tetragonal Cu₂InAlSe₄ [I4̄] / revPBE (remark: doubtful: it includes the strain energy of another functional's geometry) / formation energy per atom -0.5 eV/atom
orthorhombic LiPt₄Au₂Cd [Pmmm] / PBE (remark: doubtful: it includes the strain energy of another functional's geometry) / formation energy per atom -0.1 eV/atom
rhombohedral Ga₂InAl₂N₅ [R3m] / PBEsol / formation energy per atom -0.5 eV/atom
hexagonal YGaTl [P6̄2m] / PBE / formation energy per atom -0.4 eV/atom
trigonal VSi₂C₂Sn [P3m1] / MACE-MPA-0 (machine-learned potential) / formation energy per atom 0.4 eV/atom
PrFe4B4 [P42/n] / PBE / formation energy per atom -0.4 eV/atom
tetragonal perovskite strontium tin oxide / PBEsol+D3(BJ) / formation energy per atom -2.5 eV/atom
orthorhombic SnGe₉ [Imm2] / PBEsol / formation energy per atom 0.0 eV/atom
L21 AuCuZn₂ / PET-MAD-S 1.6 (machine-learned potential) / formation energy per atom -0.2 eV/atom
WMoS4 [P-6m2] / PBE (remark: doubtful: it includes the strain energy of another functional's geometry) / formation energy per atom -0.9 eV/atom
trigonal Cu₂AuCl₃ [P3̄m1] / PET-OMAD-S (machine-learned potential) / formation energy per atom -0.1 eV/atom
MgCuZn2 [Fm-3m] / PET-OMat-S (machine-learned potential) / formation energy per atom -0.1 eV/atom
SnGeO2 [Cmc21] / LDA (remark: doubtful: it includes the strain energy of another functional's geometry) / formation energy per atom -1.3 eV/atom
WMo3Se12, sheet / PBEsol / formation energy per atom 0.0 eV/atom
WTiTe₄, ultrathin sheet / SevenNet-0 (machine-learned potential) / formation energy per atom -0.5 eV/atom
orthorhombic Sr₂TiHfO₆ [Amm2] / r2SCAN (remark: doubtful: it includes the strain energy of another functional's geometry) / formation energy per atom -3.6 eV/atom
GeSb₂Se₄, ultrathin sheet / RPBE+SOC / formation energy per atom -0.2 eV/atom
NaLiI2O6 [Pc] / PBEsol / formation energy per atom -1.0 eV/atom
monoclinic ZrMoS₄ [P2/m] / rVV10 / formation energy per atom -1.1 eV/atom
orthorhombic TiGeO₄ [Pmmm] / PBEsol (remark: doubtful: it includes the strain energy of another functional's geometry) / formation energy per atom -2.4 eV/atom
NiPdRh4S8 [F-43m] / PBE / formation energy per atom -0.4 eV/atom
alpha-NaS [P-62m] / PET-OMat-S (machine-learned potential) / formation energy per atom -0.8 eV/atom; vs experiment: formation enthalpy = -94.9 kcal/mol for Na2S2 (298 K)
LiCuO [Cmcm] / SevenNet-0 (machine-learned potential) / formation energy per atom -1.1 eV/atom; vs experiment: LiCuO (I4/mmm): formation enthalpy = -391.1 kJ/mol (powder, 298 K, HCl solution calorimetry at room temperature)
HfCoVSi2 [I-4m2] / PBEsol / formation energy per atom -0.6 eV/atom
tetragonal Sn₃Sb₅ [P4mm] / PBE / formation energy per atom 0.0 eV/atom
tetragonal CaSrSn₂O₆ [P4/mmm] / PBE / formation energy per atom -2.1 eV/atom
tetragonal Zn₅S₃Te₂ [I4/mmm] / RPBE (remark: doubtful: it includes the strain energy of another functional's geometry) / formation energy per atom -0.2 eV/atom
trigonal AgSb₂GaSe₅ [P3m1] / optB88-vdW / formation energy per atom -0.3 eV/atom
trigonal AgAuO₂ [P3̄m1] / MACE-MPA-0 (machine-learned potential) / formation energy per atom 0.0 eV/atom
tetragonal copper indium oxide (CuInO₂) [P4mm] / PBEsol / formation energy per atom -0.8 eV/atom
KLiMnF4 [P63] / PBE+U / formation energy per atom -3.0 eV/atom
orthorhombic Ga₂PN [Ima2], Ima2 order / PBE+D3 (remark: doubtful: it includes the strain energy of another functional's geometry) / formation energy per atom -0.2 eV/atom